compound & symmetry & case & theory & remark & result & experiment \\
\hline
monoclinic ordered La4SbTe2Se0.5S0.5 & #12 & - & PET-OMat-S (machine-learned potential) & - & shear modulus (Hill average) 25.84 GPa; Young's modulus (Hill average) 67.17 GPa; Poisson's ratio (Hill average) 0.300; longitudinal speed of sound in a polycrystal 3.788 km/s; transverse speed of sound in a polycrystal 2.026 km/s; elastic Debye temperature 211.0 K & - \\
Tl2LiAgBr2Cl2 & Pmm2 & on the lattice of Cs2LiAgBr2Cl2 & r²SCAN & - & median energy of the optical transitions 6.639 eV & - \\
rhombohedral ordered Mg0.5Zn0.5S0.5Se0.5 & #160 & - & CHGNet 0.3.0+D3(BJ) (machine-learned potential) & - & volume 23 Å³/atom & - \\
monoclinic Cu2HfZr2S8 & #12 & - & OFR2 & doubtful: it includes the strain energy of another functional's geometry & formation energy -1.2 eV/atom & - \\
orthorhombic Fe3Mn2PdNi6 & #25 & - & TM & - & density of states within about 0.4 eV of the Fermi level 0.981 states/eV per atom; spin polarisation near the Fermi level -15.95 %; largest spin moment on one atom 2.967 μB & - \\
hexagonal LaCmBr3Cl3 & #174 & [11-20] axis strained uniaxially by -3% & HSE06 & - & largest spin moment on one atom 6.788 μB & - \\
orthorhombic ordered TiBr2.5I0.5 & #38 & - & SOGGA & doubtful: the gap is so narrow that the bands may be crossed or inverted & calculated band gap 0.1 eV & - \\
rutile-type PdF2 & #136 & Pnnm starting model & PET-MAD-S 1.6 (machine-learned potential) & - & formation energy -1.2 eV/atom & formation enthalpy = -495 kJ/mol (at 298 K, by solution calorimetry) \\
orthorhombic TiCo6Si5 & #65 & - & HSE06 & - & density of states within about 0.4 eV of the Fermi level 0.158 states/eV per atom; spin polarisation near the Fermi level 97.26 %; largest spin moment on one atom 1.246 μB & - \\
monoclinic NaAuTe2 & #12 & - & MACE-MPA-0 (machine-learned potential) & doubtful: it relaxed to a cell whose proportions differ from the given one's by over 8%; without LO-TO splitting & highest zone-center phonon 160 cm-1 & - \\
orthorhombic PbHg3S2Se2 & #42 & - & r²SCAN & - & volume 30 Å³/atom & - \\
triclinic ordered AgSn0.5Si0.5Te2 & #1 & [010] axis strained uniaxially by +1.5% & r²SCAN & - & calculated smallest direct gap 0.522 eV & - \\